DFT results

Task: estimate the PBE result for a sheet of GeBiInTe4 (R3m) (1 layer) (remark: doubtful).
Answer: VBM depth below vacuum 5.04 eV

Q: What does PBE+D4 give for the (11-20) trigonal ordered In0.5Al0.5N surface (P3m1) (6.6 Å thin film)?
A: The VBM depth below vacuum is 5.46 eV.

Q: What does RPBE give for the (10-10) trigonal Pb3S2Se surface (P-3m1) (14.6 Å thin film)?
A: The VBM depth below vacuum is 4.59 eV.

Task: estimate the rev-vdW-DF2 result for a sheet of α-SnS (Pnma) (1 layer).
Answer: VBM depth below vacuum 4.76 eV
In the lab, SnS (Pnma) shows an ionisation energy of 4.71 eV (single crystal, 300 K, XPS).

Task: estimate the PBEsol result for the (11-20) trigonal ordered AlAs0.5Sb0.5 surface (P3m1) (8.4 Å thin film).
Answer: VBM depth below vacuum 5.19 eV

Task: estimate the PBEsol result for the (11-20) surface of ilmenite-type MgGeO3 (R-3) (7.4 Å film).
Answer: VBM depth below vacuum 7.04 eV

Task: estimate the PBEsol result for the (11-20) rhombohedral ScInO3 surface (R3c) (5.4 Å thin film).
Answer: VBM depth below vacuum 6.56 eV

Task: estimate the HSE06@PBE result for the (001) surface of rock-salt PbSe (Fm-3m) (9.2 Å film).
Answer: VBM depth below vacuum 4.78 eV

Task: estimate the PBEsol result for the (001) surface of rutile SnO2 (P42/mnm) (6.4 Å film).
Answer: VBM depth below vacuum 6.95 eV
Experiment gives SnO2 (rutile, P42/mnm) an ionisation energy of 8.5 eV.

Task: estimate the PBEsol result for the (11-20) rhombohedral ordered ZnS0.5Te0.5 surface (R3m) (8.1 Å thin film).
Answer: VBM depth below vacuum 5.49 eV

Q: What does vdW-DF-cx give for a thin (100)-oriented layer of ordered Sc0.5In0.5N (film thickness ~10 Å, {110}-oriented with respect to the parent cubic axes, Y in place of the outermost Sc)?
A: The VBM depth below vacuum is 3.58 eV.

Q: What does PBE give for the (100) monoclinic ordered HgSe0.4Te0.6 surface (C2) (5.1 Å thin film) (remark: doubtful: the cells may differ in a second way, such as a distortion that only some of them made, so their differences needn't come from the stated change)?
A: The VBM depth below vacuum is 5.37 eV.

Q: What does PBEsol give for the (0001) quartz-type germanium oxide surface (5.7 Å thin film)?
A: The VBM depth below vacuum is 8.15 eV.

Q: What does SCAN give for the (100) orthorhombic B3Sb2As surface (Imm2) (7.2 Å thin film)?
A: The VBM depth below vacuum is 5.17 eV.

Q: What does r²SCAN give for the (110) surface of AlSb (F-43m) (13.2 Å film)?
A: The VBM depth below vacuum is 5.08 eV.
Experimentally, it has an ionisation energy of 5.22 eV ((110) face).

Task: estimate the r²SCAN result for the (11-20) trigonal InGaPAs surface (P3m1) (8.1 Å thin film).
Answer: VBM depth below vacuum 5.45 eV

Q: What does PBE+D3(BJ) give for an atomically thin sheet of rhombohedral SnZnSe2 (R3m) (3L) (remark: doubtful)?
A: The VBM depth below vacuum is 4.01 eV.

Task: estimate the r²SCAN result for the (11-20) trigonal MgCdSSe surface (P3m1) (8.3 Å thin film).
Answer: VBM depth below vacuum 6.53 eV

Task: estimate the vdW-DF-cx result for the (100) orthorhombic ordered Si0.5Ge0.5 surface (Pmma) (film thickness: 9.9 Å, termination: H).
Answer: VBM depth below vacuum 4.58 eV

Task: estimate the r²SCAN result for the (110) surface of CdO (F-43m) (7.2 Å film).
Answer: VBM depth below vacuum 5.84 eV

Q: What does LDA give for the (11-20) rhombohedral ordered In0.25Ga0.75Sb surface (R3m) (6.7 Å thin film)?
A: The VBM depth below vacuum is 4.73 eV.

Q: What does PBEsol give for the (110) cubic gallium(III) nitride surface (6.4 Å thin film)?
A: The VBM depth below vacuum is 5.86 eV.
When GaN (P63mc) is measured, the ionisation energy is 7.5 eV (p-type; sum of electron affinity and band gap).

Task: estimate the PBEsol result for the (11-20) rhombohedral Be3ZnS2Se2 surface (R3m) (9.0 Å thin film).
Answer: VBM depth below vacuum 5.76 eV

Q: What does LDA give for the (010) orthorhombic GaBO2S surface (Ima2) (18.0 Å thin film)?
A: The VBM depth below vacuum is 6.43 eV.

Task: estimate the r2SCAN+D3(BJ) result for an atomically thin sheet of monoclinic ordered InTe0.5Se0.5 (Cm) (thickness 1 layer).
Answer: VBM depth below vacuum 5.89 eV

Q: What does PBEsol give for the (010) m-hafnium dioxide surface (10.3 Å thin film)?
A: The VBM depth below vacuum is 3.63 eV.

Q: What does PBEsol give for the (0001) rhombohedral InGaO3 surface (R-3) (14.3 Å thin film)?
A: The VBM depth below vacuum is 6.14 eV.

Task: estimate the PBE result for the (100) monoclinic lithium nickelate surface (C2/m) (4.8 Å thin film).
Answer: VBM depth below vacuum 6.63 eV

Q: What does PBEsol+D3(BJ) give for an atomically thin sheet of trigonal ordered InSe0.5S0.5 (P3m1) (thickness 1 layer) (remark: doubtful)?
A: The VBM depth below vacuum is 6.31 eV.

Q: What does LDA give for the (11-20) rhombohedral Sn2CGe surface (R3m) (5.9 Å thin film)?
A: The VBM depth below vacuum is 4.50 eV.

Q: What does PBE give for the (11-20) trigonal magnesium germanium nitride surface (P3m1) (9.6 Å thin film)?
A: The VBM depth below vacuum is 4.80 eV.

Task: estimate the TPSS result for the (001) rock-salt barium selenide surface (6.6 Å thin film).
Answer: VBM depth below vacuum 4.15 eV
In the lab, BaSe (cubic, Fm-3m) shows an ionisation energy of 4.7 eV (298 K, photoelectric threshold).